Calculated properties

Task: estimate the DFT (r2SCAN) result for lanthanum fluorosulfide [P6_3/mmc].
Answer: r²SCAN energy gap without spin-orbit interaction 2.34 eV
Measurements on LaSF (P4/nmm) find a band gap of 2.71 eV (powder, diffuse reflectance).

Task: estimate the DFT (r2SCAN) result for Au6Pd2Zr [C2/m].
Answer: EFG Vzz (Zr) 2.38 ×10²¹ V/m², ηQ(Zr) 0.67, abs(CQ) for Zr 10.1 MHz, position of the highest-frequency peak in the zirconium NQR spectrum 2.83 MHz, EFG Vzz (Pd) -4.35 ×10²¹ V/m² and ηQ(Pd) 0.05

Task: estimate the r2SCAN+U+rVV10 result for V3SI3Br4 [Cm].
Answer: hole effective mass along the b axis 1.4 m₀, effective mass of holes at 2° to the a-axis 2.1 m₀ and effective hole mass along a direction tilted 2° from the normal to the a–b plane 14 m₀

Task: estimate the DFT (r2SCAN) result for TaNb2Rh [Ama2].
Answer: V/N 17.0 Å3/atom

Task: estimate the r2SCAN+rVV10 result for Bi2ZnSr [I4/mmm] (remark: metallic, and in good metals electrons carry most of the heat).
Answer: electronic thermal conductivity at 300 K from the Wiedemann–Franz law (PBEsol+SOC) 5.5 W/(m K), B/G ratio 1.73, longitudinal sound velocity 2.94 km s⁻¹, transverse sound velocity 1.68 km s⁻¹, average sound speed v_avg 1.87 km s⁻¹, Debye temperature (ΘD) 180 K and amorphous limit of the lattice thermal conductivity 0.37 W/(m K)

Q: What does DFT (r2SCAN) give for W5V4Ta [P4/mmm]?
A: The mean atoms-in-molecules (AIM) basin volume for Ta is 14.3 Å3, the mean atoms-in-molecules (AIM) basin volume for V is 10.2 Å3 and the mean atoms-in-molecules (AIM) basin volume for W is 18.8 Å3.

Task: estimate the r2SCAN+rVV10 result for AuFr2SbCl6 [Fm-3m].
Answer: EFG Vzz (Fr) 0.00 ×10²¹ V/m², EFG Vzz (Au) 0.00 ×10²¹ V/m², EFG Vzz (Sb) 0.00 ×10²¹ V/m², EFG Vzz (Cl) 15.8 ×10²¹ V/m², ηQ(Cl) 0.00 and abs(CQ) for Cl 31.2 MHz

Task: estimate the DFT (r2SCAN) result for MgAg2Zn4 [Cm].
Answer: mean Bader charge on magnesium atoms 1.56 e, mean Bader charge on silver atoms -0.71 e and mean Bader charge on zinc atoms -0.03 e

Q: What does DFT (r2SCAN) give for Al4CuNiSr2 [Amm2]?
A: The ΔEf is -0.39 eV per atom.

Task: estimate the r2SCAN+U result for CrAl7Bi4O18 [P2].
Answer: B/G ratio 1.58, longitudinal sound velocity 5.94 km s⁻¹, transverse sound velocity 3.48 km s⁻¹, average sound speed v_avg 3.85 km s⁻¹, Debye temperature (ΘD) 500 K and amorphous limit of the lattice thermal conductivity 1.4 W/(m K)

Task: estimate the r2SCAN+rVV10 result for Eu2Cs3I2Br5 [I4/mmm].
Answer: total magnetic moment per atom 1.17 Bohr magnetons per atom

Q: What does DFT (r2SCAN) give for LuP5O14 [C2/c]?
A: The mh* (∥ c) is 4.2 m₀, the hole effective mass along the a axis is 11 m₀ and the hole effective mass along the b axis is 16 m₀.

Task: estimate the r2SCAN+SOC result for FeLuC2 [Amm2].
Answer: MCA constant 0.77 MJ/m³, anisotropy energy E_ani 0.22 meV per magnetic atom, anisotropy field Ba 4.4 T, dimensionless magnetic hardness (κ) 2.26, theoretical maximum energy product 37 kJ/m³ and total spin magnetisation (μ₀M_spin) 0.43 T

Q: What does r2SCAN+U give for Hf3NpBa4O12 [Im-3m]?
A: The calculated band gap with SOC is 2.41 eV.

Task: estimate the DFT (r2SCAN) result for Sn2Pt2ZrHf [Pm].
Answer: mean atoms-in-molecules (AIM) basin volume for Hf 14.7 Å3, mean atoms-in-molecules (AIM) basin volume for Zr 14.8 Å3, mean atoms-in-molecules (AIM) basin volume for Pt 26.9 Å3 and mean atoms-in-molecules (AIM) basin volume for Sn 22.7 Å3

Q: What does r2SCAN+rVV10 shifted to the HSE06 gap give for C6H16Cl4CoN2 [C2/c]?
A: The refractive index n along [010] at λ = 589 nm is 1.60, the n(589 nm) at 8° from c is 1.60 and the index of refraction at 589 nm approximately perpendicular to the bc-plane is 1.62.

Q: What does DFT (r2SCAN) give for GaCo2Ti2 [Immm]?
A: The CIELAB lightness L* is 81, the redness (a*) is -1, the b* coordinate in CIELAB colour space is 1 and the C* is 1.

Q: What does r2SCAN+rVV10 give for BiLa6Sb3As2 [C2/m]?
A: The distance between the nearest lanthanum and arsenic atoms is 3.11 Å, the distance between the nearest lanthanum and antimony atoms is 3.19 Å and the distance between the nearest lanthanum and bismuth atoms is 3.24 Å.

Task: estimate the DFT (r2SCAN) result for CaCdF4 [P4/mmm].
Answer: V/N 13.2 Å3/atom

Task: estimate the DFT (r2SCAN) result for W5RuIr4 [P4/mmm].
Answer: V/N 14.9 Å3/atom

Q: What does r2SCAN+rVV10 give for ScLiRbBr5 [C2/c]?
A: The energy separation between the two highest valence bands is 0.01 eV.

Task: estimate the DFT (r2SCAN) result for AgCuPt [P3m1].
Answer: calculated band gap with SOC 0.00 eV

Q: What does DFT (r2SCAN) give for CuPt3La2Sb4 [P-4m2]?
A: The mean atoms-in-molecules (AIM) basin volume for La is 23.2 Å3, the mean atoms-in-molecules (AIM) basin volume for Pt is 24.7 Å3, the mean atoms-in-molecules (AIM) basin volume for Cu is 15.9 Å3 and the mean atoms-in-molecules (AIM) basin volume for Sb is 22.9 Å3.

Q: What does r2SCAN+U shifted to the HSE06 gap give for SrMnO3 [Pm-3m]?
A: The n∞ is 2.63, the electronic contribution to the dielectric constant is 6.93, the real refractive index (589 nm) is 3.13, the photon energy at which the direct absorption coefficient reaches 1 μm⁻¹ is 2.36 eV, the calculated absorption onset relative to the band gap is 0.45 eV and the photon energy at which the direct absorption coefficient reaches 10 μm⁻¹ is 2.40 eV.
Measurements on it find an electronic permittivity of 7.6 (cubic perovskite, ceramic, 300 K, infrared reflectivity above the phonon frequencies).